We ran MACE-MPA-0 (machine-learned potential) on cesium niobate (#160) and found that its volume is 16.0 Å³/atom. In the lab, CsNbO3 (P21/c) shows a volume of 18.67 Å³/atom (diffraction).
We ran r2SCAN+SOC on ZrZnInAl (Pmmm) and found that its volume is 18.3 Å³/atom.
When HfZrS2Se2 (P1) is calculated with r2SCAN+D3(BJ), the volume is 23.9 Å³/atom.
We ran HSE06 hybrid DFT on MnCuGa (P63/mmc) and found that its volume is 14.6 Å³/atom.
When Ga3NAs2 (#119) (+1.5% biaxial strain parallel to (001)) is calculated with PET-OMat-S (machine-learned potential), the volume is 19.5 Å³/atom.
When AgPd3Hf2 (#99) is calculated with HSEsol, the volume is 16.8 Å³/atom.
We ran DFT-LDA on In2Ag (#225) and found that its volume is 22.5 Å³/atom. As measured, In2Ag (I4/mcm) has a volume of 22.17 Å³/atom (diffraction).
When GaInSbP (#8) is calculated with PET-OMat-S+D3(BJ) (machine-learned potential), the volume is 26.9 Å³/atom.